crystal  space group  system  method  remark  result  experimental value
Ag₃In₃BiSb (silver indium bismuth antimonide)  Pmm2  -  PET-OMAD-S (machine-learned potential)  without LO-TO splitting  top zone-centre optical mode 159 cm^-1  -
BiFeO₃ (bismuth iron oxide)  R3c  -1% (0001) biaxial strain  WC  not the ground state  calculated electronic band gap 0.00 eV  -
Tl4TiCrO6  C2/c  -  PBE+U  -  mean atomic volume 16.1 Å³ per atom  -
C  -  2D slab  AM05  -  lowest zone-centre optic mode frequency (negative when imaginary) 815.3 cm^-1  -
TiSiC₂  P3m1  -  PBE  -  formation energy per atom -0.17 eV atom⁻¹  -
CrSi (chromium silicide)  P2₁3  +1.5% uniaxial deformation along [111], cell otherwise fixed  CHGNet 0.3.0 (machine-learned potential)  -  strain-induced change in total energy 1.645 meV atom⁻¹; uniaxial stress (+ tensile, − compressive) 2.643 GPa  -
cubic GeS  Fm3̄m  -  LAK  -  calculated direct band gap 0.412 eV  GeS (Pnma): smallest direct gap 1.6 eV (single crystal, room-temperature absorption)
In₃GaTe₄ (indium gallium telluride)  P3m1  -2% (0001) biaxial strain  HSE06@PBE  -  calculated direct band gap 1.189 eV  -
ZnGeN₂  P3m1  -  MACE-MPA-0 (machine-learned potential)  -  lowest zone-centre optic mode frequency (negative when imaginary) 127.5 cm^-1  -
InAl₃As₄ (indium aluminum arsenide)  Cm  ε_[001] = -2%, uniaxial  revTPSS  -  calculated direct band gap 1.512 eV  -
Sr3CdIrO6  R-3c  -  MACE-MPA-0 (machine-learned potential)  -  mean atomic volume 14.8 Å³ per atom  -
Zr₃SnO₈ (zirconium tin oxide)  Immm  -  MACE-MPA-0 (machine-learned potential)  -  formation energy per atom -3.04 eV atom⁻¹  -
LiBiTiSnO₆  R3  ε_[112̄0] = +2.25%, uniaxial  PET-OMat-S (machine-learned potential)  -  strain-induced change in total energy 0.043 meV atom⁻¹; uniaxial stress (+ tensile, − compressive) 0.235 GPa  -
TaSnS₃Te  P3m1  -  SevenNet-l3i5 (machine-learned potential)  doubtful: it includes the strain energy of another functional's geometry  formation energy per atom -0.37 eV atom⁻¹  -
Ge₂ZrHfO₆  Amm2  using the Ge₂ZrTiO₆ cell parameters  r2SCAN  -  mean nearest-neighbour (NN) spacing 1.929 angstrom; mean Hf-site bond distance (CN = 4) 1.980 angstrom  -
LiAg₃Cl₄ (lithium silver chloride)  C2/m  -  PBE  -  isotropic shear modulus μ (Hill approximation) 9.14 GPa; aggregate Young's modulus Y (VRH) 25.44 GPa  -
Ba₃ZrPb₂O₉ (barium zirconium lead oxide)  P4/mmm  -  MACE-MPA-0 (machine-learned potential)  -  C44 53.84 GPa; Hill-averaged Poisson ratio 0.270; vL (polycrystal) 5.169 km/s; shear sound speed (polycrystalline) 2.903 km/s; θD from the mean sound velocity 380.8 K  -
PbCaSn₂O₆ (lead calcium tin oxide)  P4/mmm  -  HSE06  -  calculated direct band gap 4.343 eV  -
VRuSb (vanadium ruthenium antimonide)  F4̄3m  using the NbRuSb cell parameters  PET-OMat-S+D3(BJ) (machine-learned potential)  -  isotropic shear modulus μ (Hill approximation) 35.27 GPa; aggregate Young's modulus Y (VRH) 93.69 GPa; C11 151.1 GPa; C12 60.75 GPa; C44 29.86 GPa; Hill-averaged Poisson ratio 0.328  -
BiSb₃Se₃Te₃  -  2D slab, +2% in-plane uniaxial strain perpendicular to the shortest lattice vector  PBE+D3(BJ)  doubtful  ionization potential (IP) 5.65 eV  -
BiSbS₃  -  2D slab, +2.4% equibiaxial in-plane strain  BLYP  -  ionization potential (IP) 6.02 eV  -
Zr3S5Se  -  sheet  PBEsol  doubtful  lattice constant b 18.96 angstrom  -
Li-Mg-Pb compound Li₂MgPb  Fm3̄m  -  PBEsol  -  formation energy per atom -0.30 eV atom⁻¹  -
Fe-Pt-Ni compound FePtNi₂  R3̄m  +1% uniaxial deformation along [0001], cell otherwise fixed  PBEsol  -  mean nearest-neighbour (NN) spacing 2.495 angstrom; d_min(Ni–first shell) 2.458 angstrom; longest center-to-vertex distance in the Ni coordination polyhedron 2.668 angstrom  -
Cs2PbCdBr6  P4/mmm  -  PBEsol  -  mh* (harmonic average over directions) 0.193 mₑ  -
Sc₂I₃Br₃  R3  -  LDA  -  mh* (harmonic average over directions) 0.617 mₑ  -
ZnTe (zinc telluride)  -  -0.5% (001) biaxial strain  HSE06@PBE  -  calculated electronic band gap 1.92 eV  unstrained ZnTe (zincblende, F-43m): band gap 2.3 eV
K₂TaNbSe₆ (potassium tantalum niobium selenide)  Pmm2  -  PBE  doubtful  electronic density of states near the Fermi level (within about 0.2 eV) 0.225 states/eV per atom  -
ZnAl₂O₄ spinel  -  -3% (001) biaxial strain  PBE  -  lowest zone-centre optic mode frequency (negative when imaginary) 185.5 cm^-1; ⟨ε∞⟩ 3.425; zero-frequency electronic refractive index (directional average) 1.851; birefringence Δn (ne − no) 0.030  unstrained ZnAl2O4 (spinel, Fd-3m): refractive index 1.805 (at 589 nm, artificial)
ReMoO6  P4mm  -  PET-OMat-S (machine-learned potential)  without LO-TO splitting  top zone-centre optical mode 911 cm^-1  -
M'-type YTaO₄  -  +3% (100) biaxial strain  LDA  -  effective mass of electrons 1.67 mₑ  -
HFeO₂  C2/c  -  PW91  -  magnetic moment per atom 0.00 μB/atom  -